Simulation summary

## SrN₆ in Fddd, #70, at 7.5 GPa
r2SCAN meta-GGA results
remark: without LO-TO splitting
top optical phonon: 2234 cm⁻¹

## hcp Au in P63/mmc, +0.5% uniaxial strain along [11-20]
DFT-LDA results
remark: without LO-TO splitting
top optical phonon: 162 cm⁻¹

## V₂Co₃ in I4/mmm, #139, at 16 GPa
PBEsol+DMFT results
theoretical band gap: 0.00 eV

## LiSi₂P₃ in Imm2, #44
HISS results
remark: without LO-TO splitting
top optical phonon: 554 cm⁻¹

## CsCl-type CoSi in Pm-3m, -2.25% biaxial strain in the (001) plane, other dimensions held
HSE06 hybrid DFT results
net moment: 0.48 μB per atom

## Hg₄SiGe₃Te₄ in P3m1, #156, -2.25% biaxial strain in the (0001) plane, other dimensions held
DFT-LDA results
density of states within about 0.4 eV of the Fermi level: 0.281 states/eV per atom
mean in-plane stress, positive in tension: -2.487 GPa

## Ra₂LuBiO₆ in Fm3̄m, #225
HSE06+BSE results
refractive index at 589 nm with excitons: 2.302

## NaKInGaF₆ in F4̄3m, #216
PET-OMat-S+D3(BJ) (machine-learned potential) results
volume: 14.8 Å³ per atom

## ordered BaS₀.₂₅Se₀.₇₅ in R3̄m, #166
r2SCAN meta-GGA results
energy of formation: -2.40 eV per atom

## orthorhombic SiS2 in Ibam, -1.5% uniaxial strain along [010]
rev-vdW-DF2 results
energy relative to the unstrained cell: 0.121 meV/atom
uniaxial stress, positive in tension: -0.073 GPa

## ordered In₀.₈Al₀.₂P in R3m, #160
TM results
energy of formation: -0.22 eV per atom

## γ-tellurium(IV) oxide, +3% shear strain between [010] and [001]
DFT (PBEsol) results
theoretical smallest direct gap: 3.013 eV
experimental value: unstrained TeO2 (alpha-TeO2 (paratellurite), P41212): smallest direct gap = 3.79 eV (powder, diffuse reflectance spectroscopy)

## MgCd₃Hg₂S₆ in P3m1, #156, +1.6% uniaxial strain along [11-20], other dimensions held
HSE06 hybrid DFT results
lowest optical phonon at the zone centre (negative if imaginary): 24.11 cm⁻¹

## BaTe in Pm-3m, -1% biaxial strain in the (001) plane
DD-RSH-CAM results
theoretical smallest direct gap: 1.686 eV

## KScTeSe in P1, #1
TM results
volume: 28.7 Å³ per atom

## anti-Ruddlesden–Popper Ca₄Bi₂O
HSE06 hybrid DFT results
lattice constant a: 4.738 Å
lattice constant c: 16.55 Å
density: 5.310 g/cm³
mean distance to the nearest neighbour: 2.716 Å
shortest distance from Ca to its first shell of neighbours: 2.369 Å
longest distance from Ca to its first shell of neighbours: 2.705 Å
experimental value: a = 4.719 Å